Calculated properties

- GaAlO3 in R-3c, No. 167: GGA-PBEsol directionally averaged hole effective mass (harmonic mean) 0.788 m0
- AgCoNbO4 in P4322, No. 95: PBE+U magnetic moment per atom 0.00 Bohr magnetons per atom
- Au2AgSn in P-6m2, No. 187: GGA-PBEsol (remark: doubtful) cell parameter a 4.213 Å, c lattice constant 5.494 Å, average nearest-neighbor distance ⟨dNN⟩ 2.752 Å
- ZrWC in P3m1, -1.5% biaxial strain in the (11-20) plane: r²SCAN cell volume per atom 14.1 Å³/atom
- TiNbV2N4 in P3m1: PET-OMat-S (machine-learned potential) formation energy -1.17 eV/atom
- FeNiSi2 in Pmn21, No. 31, -4.5% biaxial strain in the (001) plane, other dimensions held: GGA-PBEsol total energy per atom referenced to zero strain 79.72 meV per atom, average in-plane stress (σxx + σyy)/2 (tensile > 0) -26.96 GPa
- LuIn2Al in P4/mmm, on the lattice of LuIn2Ga: revTPSS (remark: doubtful: the k-mesh, or the interpolation on it, may be too coarse) electronic density of states near the Fermi level (within about 0.2 eV) 0.455 states/eV per atom, mean Fermi speed 6.478 10⁵ m/s
- beta-GaSe in P63/mmc: DFT-LDA (remark: without LO-TO splitting) highest phonon wavenumber at q = 0 (without LO–TO splitting) 313 1/cm; vs lab value: highest zone-centre phonon 306.4 cm⁻¹ (hexagonal layered (beta), single crystal, Raman scattering)
- Cu2CN2 in I4/mmm, -2.25% biaxial strain in the (100) plane: r²SCAN total energy per atom referenced to zero strain 6.367 meV per atom, average in-plane stress (σxx + σyy)/2 (tensile > 0) -3.687 GPa
- Zn2SSe in P3m1, No. 156, +1% biaxial strain in the (0001) plane: mBJ directionally averaged hole effective mass (harmonic mean) 0.627 m0
- In2AlPSb2 in Cm, No. 8, +1.6% biaxial strain in the (001) plane: optB88-vdW total energy per atom referenced to zero strain 3.711 meV per atom, average in-plane stress (σxx + σyy)/2 (tensile > 0) 1.190 GPa
- Li2BiNbO6 in R-3, No. 148: HSE06@PBE calculated band-gap energy 2.69 eV